Calculated properties

Q: What does HSE06 hybrid DFT give for As2In2TeZn [P3m1, No. 156]?
A: The theoretical minimum direct band gap is 0.77 eV and the theoretical energy gap including spin-orbit interaction is 0.60 eV.

Measurements on SiO2 (P42/mnm) find an optical gap of 8.75 eV (single crystal, 290 K, optical absorption threshold).
Task: estimate the HSE06 hybrid DFT result for silicon dioxide [Cmc2_1, No. 36].
Answer: theoretical minimum direct band gap 7.64 eV